Computed values

## CrO2 in I-42d
r²SCAN results
formation energy: -1.9 eV/atom
expt.: CrO2 (P42/mnm): formation enthalpy = -598 kJ/mol (298 K)

## CoNiBi₄O₈ in Pba2
r²SCAN+U results
largest atomic moment: 2.61 μB
magnetisation: 0.00 T
lead of parallel spins over the best other order: -6 meV per magnetic atom

## CrMnO₄ in Imma
r²SCAN+U results
remark: the magnetic order is undecided
largest atomic moment: 2.73 μB
magnetisation: 0.87 T
size of the spin polarisation at Fermi level: 100 %
lead of parallel spins over the best other order: 4 meV per magnetic atom
expt.: Mn0.5Cr0.5O2 (alloy, orthorhombically distorted rutile, CaCl2 type, Pnnm): saturation moment per atom = 0.107 μB

## Fe₃B in Cmcm
r²SCAN results
magnetic moment: 1.8 μB/atom

## Ta₆K₄O₁₇ in Amm2
r²SCAN results
magnetic moment: 0.0 μB/atom

## MoI₂Cl in Cmcm
r²SCAN+rVV10 results
volume: 33 Å³/atom

## YPdSn in P-62m
PBE results
formation energy: -0.9 eV/atom

## BaCaC₂O₆ in R3̄m
HSE06 results
volume: 14 Å³/atom
expt.: BaCaC2O6 (P21): volume = 13.45 Å³/atom (diffraction)

## jacobsite (Fe₂MnO₄), element: Mn
PBEsol+U+V (U and V by linear response) results
largest moment of an atom by PBEsol+U+V: 3.99 μB

## Li₃SF in P6₃/mmc
r²SCAN results
formation energy: -2.1 eV/atom

## ZnNi₂B in C2/m
r²SCAN results
volume: 10 Å³/atom

## RuAgCa₃O₆ in C2/c
r²SCAN results
density: 4.92 g/cm³
energy above competing phases: 74 meV/atom
cohesive energy: 5.10 eV/atom

## LaP₂ in Pnma
r²SCAN results
magnetic moment: 0.0 μB/atom

## SnNiSc in P6₃/mmc
r²SCAN results
formation energy: -0.6 eV/atom

## CsSbO₂ in C2/c
PBE results
volume: 26 Å³/atom

## CsPaS3 in Pm-3m
HSE06 results
calculated least direct gap: 2.09 eV
calculated band gap with spin-orbit coupling: 1.85 eV

## Sn₅Ni₂Ba₁₂ in P6̄
r²SCAN results
volume: 41 Å³/atom

## Fe₄Sr₂O₇N in Cc
r²SCAN results
volume: 14 Å³/atom

## Li2CrO2 in Immm
r²SCAN results
formation energy: -2.0 eV/atom

## Pt₂La₃Ge₅ in Cmcm
r²SCAN results
density: 8.65 g/cm³
energy above competing phases: 19 meV/atom
cohesive energy: 5.27 eV/atom
states at Fermi level: 0.42 per eV per atom

## MgCuLuS₃ in Cmcm
HSE06 results
calculated band gap: 2.2 eV

## monoclinic AlGaO₃ in C2/m
r²SCAN results
density: 4.89 g/cm³
energy above competing phases: 2 meV/atom
cohesive energy: 5.69 eV/atom

## CdRa₂As₂ in Ibam
r²SCAN+rVV10 results
volume: 35 Å³/atom

## TcCrFe₂O₆ in P1
r²SCAN+U results
density: 5.70 g/cm³